DFT results

vdW-DF-C09 predicts that BaCaPd4Sb4 in I4/mmm (on the lattice of BaCaPd4As4) has a density of states N(E) averaged over approximately EF ± 0.2 eV of 0.288 states/eV per atom.
GGA-PBE predicts that CsAlO2 in Fd-3m has a cell volume per atom of 17 A^3/atom. In the lab, CsAlO2 (Fd-3m) shows a volume of 16.60 Å³/atom (diffraction).
HSE06 gives trigonal HfSnS3Se in P3m1 a calculated lowest direct bandgap of 2.079 eV.
optB88-vdW predicts that monoclinic SiO2 in C2 (ε_[010] = -1%, uniaxial) has a cell volume per atom of 17 A^3/atom. In the lab, unstrained SiO2 (P3221) shows a volume of 12.55 Å³/atom (diffraction).
r²SCAN predicts that hexagonal tantalum niobium phosphide (TaNbP2) in P-6m2 has a cell volume per atom of 16 A^3/atom.
GGA-PBEsol gives monoclinic NaOH a lowest ω_opt(Γ) (< 0 if imaginary) of -361.6 cm^-1.
GGA-PBE gives Hf2ZrMoN4 in P4mm (at 2 GPa) a cell volume per atom of 11 A^3/atom.
LDA predicts that trigonal mercury zinc sulfide (HgZnS2) in P3m1 ((0001) plane strained biaxially by -1.2%) has a lowest ω_opt(Γ) (< 0 if imaginary) of 32.14 cm^-1.